BaCd2Sb2 (I4/mmm)
functional: HSEsol
net magnetic moment μ: 0.00 μB/atom

BaHfCl6 (F-43m)
functional: r2SCAN+rVV10
net magnetic moment μ: 0.00 μB/atom

Cs2MgH4 (Pnma)
functional: r2SCAN
net magnetic moment μ: 0.00 μB/atom

K3Mg2Cr2F12 (C2/c)
functional: r2SCAN+U
remark: the magnetic order is undecided
net magnetic moment μ: 0.37 μB/atom

SbSeI (Pnma)
functional: HSE06
theoretical band gap: 2.01 eV
measured: band gap = 1.66 eV

K2NiPtF6 (P4/m)
functional: r2SCAN+U
largest local moment: 1.70 μB
magnetic polarization J: 0.00 T

Mn3GaC (R-3m)
functional: PBE
mass per unit volume: 7.30 g/cm³
energy of cohesion: 4.55 eV per atom
Fermi-level density of states: 0.74 per eV per atom

In6Ge2OsO8 (Fm-3m)
functional: PBE
net magnetic moment μ: 0.00 μB/atom

LiCaAlF6 (P312)
functional: r2SCAN
E_form: -3.87 eV per atom

KNbCl6 (P312)
functional: HSE06
theoretical minimum direct energy gap: 3.53 eV

Li4BrCl3 (R-3)
functional: PBE
E_form: -1.74 eV per atom

ICl (P21/c)
functional: r2SCAN+D4
mass per unit volume: 3.86 g/cm³
decomposition energy ΔE_d (compound minus competing phases): -5 meV/atom
measured: density = 3.86 g/cm³ (α, 273 K)

TlFe(SO4)2 (P-3)
functional: r2SCAN
mass per unit volume: 4.41 g/cm³
energy of cohesion: 4.45 eV per atom

Y8P3I8 (P2/m)
functional: r2SCAN+rVV10
net magnetic moment μ: 0.00 μB/atom

LaIrI (P4/nmm)
functional: r2SCAN
mass per unit volume: 8.25 g/cm³
decomposition energy ΔE_d (compound minus competing phases): 218 meV/atom
energy of cohesion: 5.19 eV per atom
Fermi-level density of states: 0.46 per eV per atom

B2 NiBe
functional: PBEsol
net magnetic moment μ: 0.00 μB/atom

Ag2GaAlTe4 (I-4)
functional: r2SCAN
mass per unit volume: 5.56 g/cm³
decomposition energy ΔE_d (compound minus competing phases): 1 meV/atom
energy of cohesion: 3.04 eV per atom

Cu2ZnB2S5 (C2221)
functional: PBE
E_form: -0.42 eV per atom

LiGdCuBr5 (I-4)
functional: r2SCAN+rVV10
mass per unit volume: 4.70 g/cm³
energy of cohesion: 3.69 eV per atom

TlTaCl6 (F-43m)
functional: PBE
theoretical band gap: 2.71 eV

Rb3ErO3 (C2/m)
functional: r2SCAN
remark: 4f levels left out
theoretical band gap: 2.56 eV

POIBr2 (P-1)
functional: rev-vdW-DF2
E_form: -0.67 eV per atom

CuZn2InSe4 (I-42m)
functional: r2SCAN
mass per unit volume: 5.49 g/cm³
decomposition energy ΔE_d (compound minus competing phases): 5 meV/atom
energy of cohesion: 3.12 eV per atom

Ca3O(CN2)2 (P-3m1)
functional: r2SCAN
V/N: 14.1 A^3/atom

TlPdF3 (Pm-3m)
functional: r2SCAN
mass per unit volume: 7.68 g/cm³
decomposition energy ΔE_d (compound minus competing phases): -45 meV/atom
energy of cohesion: 3.44 eV per atom
measured: density = 7.67 g/cm³ (perovskite, X-ray)

Hf2Fe (Fd-3m)
functional: r2SCAN
mass per unit volume: 12.52 g/cm³
decomposition energy ΔE_d (compound minus competing phases): 81 meV/atom
Fermi-level density of states: 0.63 per eV per atom

Ti3Nb6Se (Cmcm)
functional: r2SCAN+rVV10
decomposition energy ΔE_d (compound minus competing phases): 45 meV/atom
Fermi-level density of states: 1.10 per eV per atom

Zn2SnS4 (I-42m)
functional: HSE06
theoretical band gap: 2.80 eV

Cs3Ag3BiAs (R3m)
functional: r2SCAN+rVV10
net magnetic moment μ: 0.00 μB/atom

CsBaAlF6 (R-3m)
functional: r2SCAN
mass per unit volume: 4.67 g/cm³
decomposition energy ΔE_d (compound minus competing phases): -9 meV/atom
energy of cohesion: 5.14 eV per atom

Co2Al2Cr7S16 (R3m)
functional: r2SCAN
largest local moment: 2.68 μB
magnetic polarization J: 0.00 T
energetic preference for ferromagnetism over the lowest-lying alternative ordering: -17 meV per magnetic atom

CsPdPO4 (I4/mcm)
functional: r2SCAN+rVV10
V/N: 20.8 A^3/atom